## Ca2Mn3Ni9As7 in P-6, No. 174
DFT-PBE results
volume: 14.2 Å³ per atom

## stolzite (PbWO4), at 6 GPa
DFT-r2SCAN results
volume: 14.1 Å³ per atom
experiment: PbWO4 (I41/a) at ambient pressure: volume 14.81 Å³/atom (290 K, diffraction)

## Co3Pd in C2/m, No. 12
EAM (force field) results
volume: 12.3 Å³ per atom

## In3PAsBi in Pm, +1.6% biaxial strain in the (001) plane
SevenNet-0 (machine-learned potential) results
volume: 32.3 Å³ per atom

## MgCdZn2Te4 in Cm, No. 8, -0.75% biaxial strain in the (001) plane
DFT-PBEsol results
volume: 30.3 Å³ per atom

## AgP2 in P2_1/c, No. 14
SevenNet-0 (machine-learned potential) results
volume: 18.8 Å³ per atom
experiment: volume 18.76 Å³/atom (diffraction)

## WNbC2 in R-3m, No. 166
PET-OMat-S (machine-learned potential) results
volume: 10.9 Å³ per atom

## 2H-AlP
PET-OMAD-S (machine-learned potential) results
volume: 20.5 Å³ per atom

## TaReS2Te2 in P-6m2, No. 187
r2SCAN+D3(BJ) results
volume: 21.1 Å³ per atom

## Ag3Cd in P6_3/mmc, No. 194
PET-MAD-S 1.6 (machine-learned potential) results
volume: 18.0 Å³ per atom

## CrTiCN in Cm, No. 8, +1.2% biaxial strain in the (001) plane
DFT-PBEsol results
volume: 9.1 Å³ per atom

## Cd2Sb2O7 in Fd-3m, No. 227, +1% uniaxial strain along [001]
DFT-PBEsol results
volume: 12.6 Å³ per atom

## HgP4 in P2_1/c, No. 14
DFT (LDA) results
volume: 20.3 Å³ per atom

## ScTaReZn in F-43m, No. 216
DFT-PBEsol results
volume: 16.3 Å³ per atom

## Ti2VCN2 in P-3m1, +0.8% uniaxial strain along [0001]
PET-MAD-S 1.6 (machine-learned potential) results
volume: 9.5 Å³ per atom

## La4AgHgCu2Sb8 in I-42m, -1% uniaxial strain along [001]
DFT-PBE results
volume: 26.3 Å³ per atom